First-principles data

At the WC level, Fe1 Pt1 (Pm3̄m) (remark: not the ground state) shows a density of electronic states g(E) within roughly 0.2 eV on either side of the Fermi level of 1.361 states/eV per atom, an average Fermi velocity of 3.230 10⁵ m/s, a spin polarisation of the electronic states near the Fermi level of -80.43 %, an elastic stiffness constant C11 of 123.3 GPa, an elastic stiffness constant C12 of 255.6 GPa and an elastic stiffness constant C44 of 94.12 GPa.
According to revTPSS, SnWTe4 (P-6m2) has a density of electronic states g(E) within roughly 0.2 eV on either side of the Fermi level of 0.379 states/eV per atom.
At the r2SCAN level, Ir1 La1 Si3 (I4mm) (-0.75% isotropic strain within the (110) plane) shows a density of electronic states g(E) within roughly 0.2 eV on either side of the Fermi level of 0.306 states/eV per atom, an energy difference ΔE with respect to the unstrained lattice of 1.678 meV per atom and a mean biaxial stress (tension positive) of -1.924 GPa.
At the r2SCAN+rVV10 level, Au1 Sb1 Sn8 (C222) (+1.5% isotropic strain within the (001) plane) shows a density of electronic states g(E) within roughly 0.2 eV on either side of the Fermi level of 0.459 states/eV per atom.
According to r2SCAN+rVV10, N5 Nb3 Ta2 (C2/m) has a density of electronic states g(E) within roughly 0.2 eV on either side of the Fermi level of 0.380 states/eV per atom.
According to vdW-DF2, CaCu5-type LaCo₅ has a density of electronic states g(E) within roughly 0.2 eV on either side of the Fermi level of 1.637 states/eV per atom, a spin polarisation of the electronic states near the Fermi level of -81.53 % and a maximum site-projected spin moment of 1.437 μB. Experimentally, it has an ordered moment of 1.6 μB (for Co, 293 K, time-of-flight neutron powder diffraction).
According to WC, Cu3 Mg1 O4 (P3m1) has a density of electronic states g(E) within roughly 0.2 eV on either side of the Fermi level of 0.929 states/eV per atom.
At the PBE level, Pt1 Ti1 (Pm3̄m) (fixed TiFe cell) shows a density of electronic states g(E) within roughly 0.2 eV on either side of the Fermi level of 1.215 states/eV per atom.